DFT results

Ba3Sr2Ti5O15 (barium strontium titanium oxide) (C2/m, no. 12)
functional: B3LYP
calculated E_g (direct): 3.65 eV
measured: Ba0.6Sr0.4TiO3 (alloy, Pm-3m): smallest direct gap = 3.55 eV (film, optical transmission)

La2O2Te (I4/mmm, no. 139)
functional: RPBE
calculated E_g (direct): 2.20 eV

Ag3PO4 (P-43n), on the r2SCAN structure
functional: r2SCANh
calculated E_g (direct): 1.59 eV

cotunnite-type PbBr2
functional: revPBE+D3
calculated E_g (direct): 3.31 eV
measured: optical gap = 3.97 eV (8 K, polarized reflectance)